DFT results

According to PBE, a sheet of SnCl2 has a mean NN distance of 2.891 Å, a height difference Δz between the highest and lowest atoms of 2.988 Å, a cell parameter a of 4.287 Å and an average distance from the Sn site to its 6 nearest neighbors of 2.891 Å.
At the PBE level, RuLaSrBaO6 [R3] ((0001) in-plane biaxial strain of -4.5%, no out-of-plane cell relaxation) shows a mean NN distance of 2.086 Å, a minimum distance from Ba to its nearest neighbors of 2.593 Å and a longest Ba bond length in the first coordination shell of 3.037 Å.
At the MACE-MPA-0+D3(BJ) (machine-learned potential) level, ScGa2AlO6 [R3] (remark: without LO-TO splitting) shows a top zone-centre optical mode of 676 cm⁻¹.
At the PBEsol level, Ga2AlIn3N6 [P31m] (-3% uniaxial deformation along [0001]) shows a mean transverse normal strain of 0.863 %.
At the r2SCAN level, Al3Cu4 [C2/m] shows a V/N of 12.8 Å3/atom.
According to PBEsol, wurtzite gallium antimonide (-1.2% uniaxial deformation along [11-20]) (remark: without LO-TO splitting) has a top zone-centre optical mode of 224 cm⁻¹. In experiments on unstrained GaSb (zinc blende, F-43m), the highest zone-centre phonon is 225.6 cm⁻¹ (Raman scattering).
At the PET-OMAD-S (machine-learned potential) level, InPbLi2 [P4/mmm] shows an elastic stiffness c44 of 23.13 GPa, a νH of 0.289, a longitudinal sound velocity vl (polycrystalline) of 2.828 km s⁻¹, a polycrystalline transverse sound velocity of 1.539 km s⁻¹ and a θD^el of 187.7 K.
At the MACE-MPA-0 (machine-learned potential) level, NaLaZr2O6 [Pmma] (Pmma order with 67% unlike pairs) shows a formation energy from the elements of -3.30 eV per atom.
According to LDA, PtPdBr4 [Pc] (remark: without LO-TO splitting) has a top zone-centre optical mode of 260 cm⁻¹.
At the GW (G₀W₀@PBEsol) level, Al3BN4 [Pm] (at 8 GPa) shows a calculated energy band gap of 5.93 eV.
At the LDA level, Zr3Si3N8 [Pm] shows a calculated smallest valence-to-conduction band gap at the same k-point of 1.819 eV.
According to LDA, LiNaSe [F-43m] ((001)-plane biaxial strain: -0.75%) has a hole eff. mass (directional harmonic avg.) of 0.653 mₑ, a strain energy of 0.499 meV atom⁻¹ and a direction-averaged in-plane stress σip (positive for tension) of -0.480 GPa.
At the PET-OMat-S (machine-learned potential) level, purple plague (AuAl2) [Fm-3m] (-1.5% uniaxial deformation along [001]) (remark: without LO-TO splitting) shows a top zone-centre optical mode of 243 cm⁻¹.
At the PBE0 level, Ti4CaSrBa2O12 [I4/mmm] ((110)-plane biaxial strain: +1%) shows a calculated energy band gap of 4.07 eV.
According to PBEsol, MoW6 [Fmmm] has a cell parameter a of 3.149 Å, a lattice parameter b of 4.450 Å, a cell length c of 31.22 Å, a ρ of 18.20 g/cc, a mean NN distance of 2.724 Å and a minimum distance from W to its nearest neighbors of 2.721 Å.
At the PET-OMat-S+D3(BJ) (machine-learned potential) level, ordered W0.5Mo0.5S2 [P-6m2] ((0001)-plane biaxial strain: -3%) shows a V/N of 16.7 Å3/atom.
At the r2SCAN level, ordered In0.625Al0.375N [P3m1] (lattice fixed to that of Ga5Al3N8) shows a CBM effective mass of 0.22 mₑ.
According to WC, lanthanum aluminate [R-3] (remark: doubtful) has a hole eff. mass (directional harmonic avg.) of 1.849 mₑ.
According to MACE-MPA-0 (machine-learned potential), ordered In0.5Al0.5P [P-4m2] (-2% uniaxial deformation along [001]) has a V/N of 23.4 Å3/atom.
According to PET-MAD-S 1.6 (machine-learned potential), W3GeSi5 [Imm2] ((001)-plane biaxial strain: -0.8%) has a V/N of 13.4 Å3/atom.
At the PBE level, magnesium oxide (remark: doubtful: it includes the strain energy of another functional's geometry) shows an E − E(P42/mnm) of -88.65 meV atom⁻¹.
At the HSE06@PBE level, a two-dimensional structure of Mo2W2Se3STe4 shows a calculated energy band gap of 1.74 eV.
According to LDA, B2 ZnY has a density of states N(E) averaged over approximately EF ± 0.2 eV of 1.185 states/eV per atom and an avg. Fermi velocity vF of 2.729 10⁵ m/s.
According to PBE, YAl2BN4 [Pm] (remark: doubtful) has a hole eff. mass (directional harmonic avg.) of 1.115 mₑ.
At the LDA level, PbGeO2 [P4/nmm] shows a V/N of 16.1 Å3/atom.
According to PBE, Al2YLuO6 [P4/mmm] has a calculated smallest valence-to-conduction band gap at the same k-point of 3.622 eV.
At the HSE06@PBE level, MgB2C2 [P-3m1] shows a calculated smallest valence-to-conduction band gap at the same k-point of 3.811 eV.
At the PBE+U level, InFeF5 [Cmcm] shows a net magnetization of 0.00 Bohr magnetons per atom.
At the PBEsol level, AlCu3 [P4/mmm] (-4.5% uniaxial deformation along [001]) shows a density of states N(E) averaged over approximately EF ± 0.2 eV of 0.284 states/eV per atom, an avg. Fermi velocity vF of 10.00 10⁵ m/s and a uniaxial tensile stress (negative in compression) of 0.357 GPa.
At the r2SCAN level, a sheet of InGaSSe shows a cell parameter a of 3.804 Å, a lattice parameter b of 19.85 Å, a mean NN distance of 2.449 Å, a height difference Δz between the highest and lowest atoms of 5.169 Å, a minimum distance from S to its nearest neighbors of 2.355 Å and a longest S bond length in the first coordination shell of 2.558 Å.
According to PBE0+D3(BJ), Hf2CaBaO6 [Pm] has a calculated smallest valence-to-conduction band gap at the same k-point of 6.218 eV.
According to LDA, B27 iron monoboride has a density of states N(E) averaged over approximately EF ± 0.2 eV of 0.826 states/eV per atom, a spin polarisation of the electronic states near the Fermi level of -76.50 % and a highest spin moment of any atom of 1.123 μ_B. When it is measured, the ordered moment is 1.1 μB (for Fe, 4 K, magnetisation).